Calculated properties

We ran PBEsol on tetragonal Rh2MnIn in P4/mmm (++− spin pattern) and found that its largest atomic spin magnetic moment is 3.593 Bohr magnetons, its energy relative to the ferromagnetically initialized state is 31.69 meV per Mn atom, its DOS within ~0.4 eV of E_F is 0.668 states/eV per atom and its spin polarization near E_F is 19.15 %.
When tetragonal MnPt3Ni12 in P4/mmm is calculated with PET-OMat-S (machine-learned potential) (remark: without LO-TO splitting), the highest optical phonon frequency at Γ is 271 1/cm.
When trigonal YCu3P2 in P-3m1 is calculated with HSE06, the calculated E_gap is 0.0 eV.
When cubic TiFeCoAl in F-43m is calculated with AM05, the heat of formation is -0.6 eV atom⁻¹.
We ran r2SCAN on orthorhombic Ba2Bi2Se7 in Imma and found that its heat of formation is -0.9 eV atom⁻¹.
We ran rev-vdW-DF2 on TaTi2Se4Te2 in P3m1 (+2% biaxial strain in the (0001) plane, other dimensions held) and found that its energy relative to the unstrained structure is 7.943 meV per atom and its mean in-plane stress (negative in compression) is 2.692 GPa.
We ran PBEsol on monoclinic Ag2YGaGeO6 in C2 and found that its hole conductivity effective mass (directional harmonic mean) is 1.579 m_e and its median energy of optical excitations is 6.944 eV.
We ran SCAN on monoclinic Ba2La2O5 in P21/c and found that its calculated E_gap is 4.3 eV.
We ran HSE06 on chalcopyrite cadmium germanium phosphide in I-42d (biaxially strained by +1.6% in the (110) plane) and found that its strain component in the direction normal to (110) is -0.998 %.
We ran r2SCAN on 1T-hafnium disulphide in P-3m1 (uniaxial strain ∥ [0001]: -1%) and found that its hole conductivity effective mass (directional harmonic mean) is 0.794 m_e.
We ran rVV10 on monoclinic NbSTe in Cm and found that its DOS within ~0.4 eV of E_F is 0.727 states/eV per atom.
We ran LDA on triclinic C6H6N2O2Te in P-1 and found that its hole conductivity effective mass (directional harmonic mean) is 2.309 m_e.
We ran HSE06 on orthorhombic ScGe3 in Cmcm (remark: doubtful: it includes the strain energy of another functional's geometry) and found that its heat of formation is -0.4 eV atom⁻¹.
We ran LDA on monoclinic Au4Sn2BiSb in P2 and found that its DOS within ~0.4 eV of E_F is 0.459 states/eV per atom.
We ran HSE06 on BaGe2O3 in C2/c (at 2 GPa) and found that its strong-absorption onset (α = 10 μm⁻¹) is 2.947 eV, its reflectivity R(λ = 589 nm) is 15.57 %, its optical constant n at 589 nm is 2.303, its imaginary part of the refractive index at 589 nm is 0.000, its optical constant n at 193 nm is 1.837 and its imaginary part of the refractive index at 193 nm is 0.851.
We ran PET-OMAD-S (machine-learned potential) on tetragonal Ca4PS2Cl in I4/mmm and found that its G_H is 35.37 GPa, its Hill-averaged Young's modulus is 86.62 GPa, its elastic stiffness constant C11 is 127.4 GPa, its elastic stiffness constant C12 is 19.88 GPa, its elastic stiffness constant C13 is 20.29 GPa and its elastic stiffness constant C33 is 98.64 GPa.
We ran PBEsol on cubic NaPbCoH6 in F-43m and found that its heat of formation is -0.1 eV atom⁻¹.
When tetragonal FrRb2VTe4 in I-42m is calculated with r2SCAN, the heat of formation is -0.9 eV atom⁻¹.
When tetrafluoromethane phase II (pressure: 1 GPa) is calculated with rVV10 (remark: doubtful), the hole conductivity effective mass (directional harmonic mean) is 6.711 m_e.
We ran BEEF-vdW on tetragonal LaTa2Fe3 in P4/mmm (spins antiparallel between neighbouring (100) planes) (remark: doubtful: it includes the strain energy of another functional's geometry) and found that its energy relative to the ferromagnetically initialized state is 1.00 meV per Fe atom.
When tetragonal Ti4FeZn in P4/mmm is calculated with r2SCAN, the DOS within ~0.2 eV of E_F is 0.611 states/eV per atom.
We ran HSE06 on tetragonal Mg5RhAg in P4/mmm and found that its heat of formation is -0.3 eV atom⁻¹.
When CdSiO3 in P21/c is calculated with HSE06, the calculated smallest direct gap is 4.464 eV. Measurements on it find a band gap of 5.1 eV (powder, 10 K, synchrotron UV-VUV luminescence excitation edge).
When TaSn2 in P6222 is calculated with PET-MAD-S 1.6 (machine-learned potential), the average volume per atom is 21 Å^3/atom. Experiment gives TaSn2 (Fddd) a volume of 22.04 Å³/atom (diffraction).